Al$_{3}$NiRu$_{2}$ (P4/mmm, no. 123), uniaxial [001] strain of +1.6%, laterally clamped; AM05; density of states within about 0.2 eV of the Fermi level: 0.569 states/eV per atom; energy relative to the unstrained cell: 3.070 meV/atom; uniaxial stress, positive in tension: 5.113 GPa
GaIn$_{3}$Se$_{4}$ (R3m, no. 160), (0001) biaxial strain, ε = +1%; r2SCAN+D3(BJ); volume: 28.6 Å³/atom
Ge$_{4}$Ni$_{3}$Pt$_{3}$ (Cm, no. 8), at a pressure of 10 GPa; DFT-r2SCAN; volume: 13.8 Å³/atom
FeMn (P$\bar{3}$m1, no. 164); HISS; density of states within about 0.2 eV of the Fermi level: 0.536 states/eV per atom
Fe$_{3}$Mo (Cmcm, no. 63); HLE17 (remark: doubtful); magnetic moment: 1.69 μB/atom
calcium fluoride hydride (CaHF) (P4/nmm, no. 129); DFT-r2SCAN; computed band gap: 3.10 eV
Co$_{2}$Ge$_{2}$NiRu (P3m1, no. 156), constrained to the RuCo$_{2}$NiSi$_{2}$ lattice; GAM; density of states within about 0.2 eV of the Fermi level: 0.829 states/eV per atom; spin polarisation near the Fermi level: -42.24 %; largest spin moment on one atom: 0.527 μB
PoZr (P6$_{3}$/mmc, no. 194); DFT-HSE06; formation energy: -0.41 eV/atom
CClN (R3m, no. 160); rVV10 (remark: without LO-TO splitting); highest zone-center phonon: 2173 cm-1 [expt.: CClN (Pmmn): highest zone-centre phonon 2210 cm⁻¹ (polycrystal, 78 K, Raman)]
Ag$_{3}$C$_{6}$K$_{2}$Na (C2/m, no. 12); mBJ; electron effective mass: 0.58 m_e
Co$_{5}$Si$_{3}$U (P4/mmm, no. 123); HSE03; density of states within about 0.2 eV of the Fermi level: 0.372 states/eV per atom; spin polarisation near the Fermi level: -0.93 %; largest spin moment on one atom: 2.072 μB
C$_{3}$Fe$_{6}$N$_{2}$ (R$\bar{3}$m, no. 166), at a pressure of 4 GPa; MGGAC; density of states within about 0.4 eV of the Fermi level: 0.757 states/eV per atom
CdMg$_{6}$Rh$_{8}$Zn (Cmmm, no. 65); DFT-PBEsol; formation energy: -0.34 eV/atom
Cd$_{4}$SSe$_{3}$ (Pmm2, no. 25); TASK; hole mass (harmonic mean over directions): 0.358 m_e
LiMnNi$_{2}$ (Fm$\bar{3}$m, no. 225); DFT-r2SCAN; volume: 11.5 Å³/atom
BaHg$_{2}$P$_{2}$Sr (P$\bar{3}$m1, no. 164); MACE-MPA-0 (machine-learned potential); volume: 28.4 Å³/atom